First-principles data

When Be2SnSiAs4 [I-4] (-0.8% biaxial strain in the (110) plane) is calculated with DFT-PBEsol, the energy difference ΔE with respect to the unstrained lattice is 1.352 meV per atom and the average in-plane stress (σ<sub>xx</sub> + σ<sub>yy</sub>)/2 (tensile > 0) is -1.347 GPa.

We ran DFT (r2SCAN) on Sc<sub>3</sub>In [P6<sub>3</sub>/mmc, no. 194] (constrained to the Ti<sub>3</sub>In lattice) (remark: without LO-TO splitting) and found that its highest-frequency Γ mode without LO–TO splitting is 324 cm^-1.

We ran MACE-MPA-0 (machine-learned potential) on PtCd<sub>2</sub>In [P4/mmm, no. 123] and found that its heat of formation is -0.14 eV per atom.

We ran rSCAN on cadmium diarsenide [I4<sub>1</sub>22, no. 98] (-3% isotropic strain within the (110) plane) and found that its calculated bandgap is 0.67 eV. Experiment gives unstrained CdAs2 (tetragonal, I4122) a band gap of 1.0 eV.

When Y3Tl3ZrTe8 [R-3m] is calculated with r²SCAN+SOC (remark: doubtful: it includes the strain energy of another functional's geometry), the heat of formation is -1.18 eV per atom.

When TaV<sub>2</sub>C [Cmcm, no. 63] is calculated with DFT (r2SCAN), the mass density is 10.39 g/cc, the mean distance to the closest neighbouring atom is 2.242 Å, the a-axis lattice constant is 3.077 Å, the unit cell dimension b is 8.831 Å, the cell parameter along the c axis is 6.939 Å and the ⟨d⟩ from the Ta site to its 15 NNs is 2.768 Å.

When TaTe4 [P4/mcc] (+3.38% shear strain between [110] and [001]) is calculated with DFT (LDA), the energy difference ΔE with respect to the unstrained lattice is 0.979 meV per atom and the shear stress τ is 0.353 GPa.

When Co2AlSi2 [P-3m1] (+1.5% biaxial strain in the (10-10) plane, other dimensions held) is calculated with PET-OMat-S (machine-learned potential), the energy difference ΔE with respect to the unstrained lattice is 7.096 meV per atom and the average in-plane stress (σ<sub>xx</sub> + σ<sub>yy</sub>)/2 (tensile > 0) is 5.930 GPa.

We ran DFT (r2SCAN) on SrCaS6 [P-4] and found that its mass density is 3.083 g/cc, its mean distance to the closest neighbouring atom is 2.318 Å, its a-axis lattice constant is 6.676 Å, its cell parameter along the c axis is 3.868 Å, its average distance between Sr and its 12 nearest neighbours is 3.245 Å and its average distance between Ca and its 12 nearest neighbours is 3.176 Å.

When BaZnGa [P6<sub>3</sub>/mmc, no. 194] is calculated with DFT-PBEsol, the lowest optical phonon frequency at Γ (imaginary shown as negative) is 53.83 cm^-1, the phonon contribution to the basal-plane electrical resistivity at room temperature is 35.24 μΩ cm, the c-axis electron-phonon resistivity at room temperature is 105.9 μΩ cm, the λ is 0.681 and the 300 K electron mean free path is 3.351 nm.

We ran DFT-PBEsol on ordered Sr<sub>0.5</sub>Ca<sub>0.5</sub>O<sub>2</sub> [C2, no. 5] (+3% equibiaxial strain in (001), other strain components zero) and found that its energy difference ΔE with respect to the unstrained lattice is 13.34 meV per atom and its average in-plane stress (σ<sub>xx</sub> + σ<sub>yy</sub>)/2 (tensile > 0) is 5.267 GPa.

We ran DFT (r2SCAN) on CoPt3 [C2/m] (+1.2% biaxial strain in the (001) plane) and found that its average volume per atom is 14.6 Å³/atom. In the lab, unstrained CoPt3 (Pm-3m) shows a volume of 14.06 Å³/atom (diffraction).

We ran optB86b-vdW on In<sub>2</sub>Al<sub>3</sub>As<sub>2</sub>Sb<sub>3</sub> [R3m, no. 160] (-4.5% isotropic strain within the (0001) plane) (remark: doubtful: the gap is so narrow that the bands may be crossed or inverted) and found that its calculated bandgap is 0.14 eV.

We ran DFT (LDA) on 4H-zinc sulphide (+1.2% isotropic strain within the (0001) plane) and found that its calculated minimum direct band gap is 1.915 eV. As measured, unstrained ZnS (4H, P63mc) has a band gap of 3.85 eV.

We ran DFT (LDA) on Ca<sub>2</sub>PtPd [Fm-3m, no. 225] and found that its average volume per atom is 19.7 Å³/atom.

We ran hybrid DFT (HSE06) on Pb<sub>4</sub>CdS<sub>3</sub>Se<sub>2</sub> [I4mm, no. 107] (+2.25% isotropic strain within the (110) plane) and found that its average volume per atom is 27.8 Å³/atom.